DFT results

compound & symmetry & functional & computed band gap [eV] & experiment \\
\hline
Rb2AgAuH6 & I4/mmm & r2SCAN meta-GGA & 2.26 & - \\
wurtzite MgS & - & HSE06 hybrid DFT & 4.58 & - \\
TlSbP2Se6 & P21 & HSE06 hybrid DFT & 2.08 & band gap 1.68 eV (powder, diffuse reflectance) \\
KI2O5F & Cm & DD-r2SCANH with spin-orbit coupling & 4.96 & - \\